First-principles data

## calcite-type ScBO3 (R-3c)
Boltzmann equation in the hybrid HSE06 results
share of the lattice thermal conductivity that is tunnelling between modes at 300 K by the Boltzmann equation in HSE06: 2.17 %
ratio of the lattice thermal conductivity in HSE06 at 300 K in the best direction to that in the worst: 1.06
lattice thermal conductivity in HSE06 at 300 K in the worst direction: 17.74 W/(m K)
mean width of the phonons, as a share of their frequency, in HSE06 at 300 K: 1.1 %
mean lattice thermal conductivity at 300 K by the Boltzmann equation in HSE06: 18.42 W/(m K)
experiment: thermal conductivity 23 W/(m K) (along c, 300 K, absolute steady-state longitudinal heat flow)

## monoclinic MgB2O4 (C2/c, #15)
Boltzmann equation in the hybrid HSE06 results
share of the lattice thermal conductivity that is tunnelling between modes at 300 K by the Boltzmann equation in HSE06: 2.68 %
ratio of the lattice thermal conductivity in HSE06 at 300 K in the best direction to that in the worst: 2.5
lattice thermal conductivity in HSE06 at 300 K in the worst direction: 11.32 W/(m K)
mean width of the phonons, as a share of their frequency, in HSE06 at 300 K: 0.9 %
mean lattice thermal conductivity at 300 K by the Boltzmann equation in HSE06: 19.03 W/(m K)